cristobalite-type GeO2 (P41212) (+1% uniaxial strain along [110]) was studied in SevenNet-0 (machine-learned potential), where its elastic strain energy equals 0.144 meV per atom and its uniaxial stress σ (positive in tension) equals 0.295 GPa. C1 N2 Ta1 W2 (Amm2) was studied in PET-OMat-S (machine-learned potential), where its VRH shear modulus G equals 198.5 GPa, its Young's modulus E in the Hill approximation equals 501.8 GPa, its Poisson's ratio (Hill) equals 0.264, its polycrystalline P-wave velocity equals 6.368 km s⁻¹, its transverse wave speed cT in a polycrystalline solid equals 3.605 km s⁻¹ and its ΘD (elastic) equals 542.2 K. SrMnCoAs2 (I-4m2) (-1.6% biaxial strain in the (001) plane) was studied in DFT-PBEsol, where its cell parameter a equals 3.831 Å, its c-axis lattice parameter equals 12.19 Å, its density equals 6.524 g/cc, its average distance from each atom to its closest neighbor equals 2.507 Å, its distance from arsenic to the closest atom in its first coordination shell equals 2.333 Å and its maximum distance from As to its first-shell neighbors equals 2.333 Å. cubic LaCoO3 (Pm-3m) was studied in AM05, where its D(E) averaged from about 0.2 eV below to about 0.2 eV above EF equals 0.910 states/eV per atom and its DOS spin polarization near EF equals -81.40 %. Within PET-OMat-S (machine-learned potential), HTT La2NiO4 is found to have a cell volume per atom of 15 Å³ per atom. As measured, it has a volume of 13.61 Å³/atom (diffraction). Zn5S3Se2 (R3m) was studied in DFT (LDA), where its calculated band gap equals 1.4 eV. Within PBE+D3(BJ), As2 Ga3 Sb1 (P3m1) is found to have a cell volume per atom of 25 Å³ per atom. ferroelectric orthorhombic HfO2 was studied in DFT (r2SCAN), where its calculated lowest direct band-gap energy E_dir equals 5.179 eV. Measurements on HfO2 (phase not stated) find a smallest direct gap of 5.9 eV. Within r2SCAN+D3(BJ), Br1 N1 Nb1 (Pmn21) (+1% uniaxial strain along [100]) is found to have a cell volume per atom of 21 Å³ per atom. Ge7 Si6 Sn1 (R3) (+1.6% biaxial strain in the (0001) plane) was studied in DFT-PBEsol, where its εzz (z normal to the (0001) plane) equals -0.648 %. C2 Ge2 Pb1 Si3 (Pm) was studied in LAK (remark: doubtful: it includes the strain energy of another functional's geometry), where its E_form equals 0.5 eV atom⁻¹. Within DFT-PBEsol, Co3 Ge1 Ni1 Si3 (R3) is found to have a D(E) averaged from about 0.2 eV below to about 0.2 eV above EF of 0.406 states/eV per atom.